Within r2SCAN+D3(BJ), gallium bromide (GaBr2) [C2/m, No. 12] is found to have an atomic volume of 32.1 Å³ per atom. barium strontium silver arsenide (BaSrAg2As2) [P-3m1, No. 164] was studied in PET-MAD-S 1.6+D3(BJ) (machine-learned potential), where its atomic volume equals 25.6 Å³ per atom. Cs2AcLaSeS3 [Pm] was studied in DFT (PBEsol), where its atomic volume equals 33.5 Å³ per atom. magnesium titanium nitride (MgTiN2) [Pmmn, No. 59] was studied in DFT (PBEsol), where its atomic volume equals 11.8 Å³ per atom. Within MACE-MPA-0 (machine-learned potential), TaO [R-3m] (at 16 GPa) is found to have an atomic volume of 10.9 Å³ per atom. Measurements on TaO (Fm-3m) at ambient pressure find a volume of 10.81 Å³/atom (diffraction). Within MACE-MPA-0 (machine-learned potential), BaSrAuSb [F-43m] is found to have an atomic volume of 34.0 Å³ per atom. Be4SO3 [Amm2, No. 38] ((001)-plane biaxial strain: -1%) was studied in optB86b-vdW, where its atomic volume equals 8.9 Å³ per atom. Within DFT (PBEsol), MgZr3Pt2AuAl2 [Amm2] is found to have an atomic volume of 18.1 Å³ per atom. hexagonal-diamond Ge [P63/mmc, No. 194] (initial structure: lonsdaleite) was studied in r2SCAN meta-GGA, where its atomic volume equals 22.8 Å³ per atom. Measurements on Ge (Fd-3m) find a volume of 22.63 Å³/atom (diffraction). Within SevenNet-l3i5 (machine-learned potential), Ni3Al [Fm-3m] is found to have an atomic volume of 11.3 Å³ per atom. In4GaP5 [I-4] was studied in MACE-MPA-0 (machine-learned potential), where its atomic volume equals 25.5 Å³ per atom. Within PBEsol0, ZrTi2GeO8 [I-4, No. 82] is found to have an atomic volume of 9.7 Å³ per atom. strontium mercury fluoride (Sr3HgF8) [Pm-3m, No. 221] was studied in r2SCAN meta-GGA, where its atomic volume equals 15.8 Å³ per atom. BeO [P42/mnm] was studied in Tersoff (force field), where its atomic volume equals 7.9 Å³ per atom. Measurements on BeO (P42/mnm) find a volume of 6.97 Å³/atom (diffraction). Within WC, stannite-type Cu2ZnSiS4 is found to have an atomic volume of 17.7 Å³ per atom. In the lab, Cu2ZnSiS4 (Pmn21) shows a volume of 18.26 Å³/atom (296 K, diffraction). Within CHGNet 0.3.0 (machine-learned potential), Sr6AsN [C2/m, No. 12] (-3% [100] uniaxial strain) is found to have an atomic volume of 40.4 Å³ per atom. Within r2SCAN meta-GGA, intermetallic Ti2TaCu3 [Pmmm, No. 47] is found to have an atomic volume of 14.2 Å³ per atom. Within PET-OMAD-S (machine-learned potential), ordered Rb0.75Na0.25I2 [Cm, No. 8] is found to have an atomic volume of 46.7 Å³ per atom. intermetallic Ca2RhPdGa [Imm2, No. 44] was studied in MACE-MPA-0 (machine-learned potential), where its atomic volume equals 21.5 Å³ per atom. Within MACE-MPA-0 (machine-learned potential), intermetallic MoNi3 [Pm-3n, No. 223] is found to have an atomic volume of 12.2 Å³ per atom. In the lab, MoNi3 (Pmmn) shows a volume of 11.90 Å³/atom (diffraction). Sr2ZrTiO6 [C2/m] (-0.8% biaxial strain in the (001) plane) was studied in DFT (PBEsol), where its atomic volume equals 12.6 Å³ per atom. Within r2SCAN meta-GGA, CdMg3S3Se [R3m, No. 160] is found to have an atomic volume of 24.2 Å³ per atom. Within MACE-MPA-0 (machine-learned potential), Pt2Si3Ge [Pm] is found to have an atomic volume of 16.8 Å³ per atom. Within DFT (PBEsol), zinc oxide (ZnO) [P42/mmc, No. 131] is found to have an atomic volume of 11.9 Å³ per atom. As measured, ZnO (P63mc) has a volume of 11.90 Å³/atom (293 K, diffraction).